Computed values

compound, symmetry, method, result, experiment
W3TeI4, "P-1, No. 2", r2SCAN+D4, formation enthalpy -0.13 eV atom⁻¹, -
sphalerite (ZnS), -, DFT-PBE, calculated lowest direct bandgap 2.02 eV, "band gap = 3.7 eV (295 K, optical transmission)"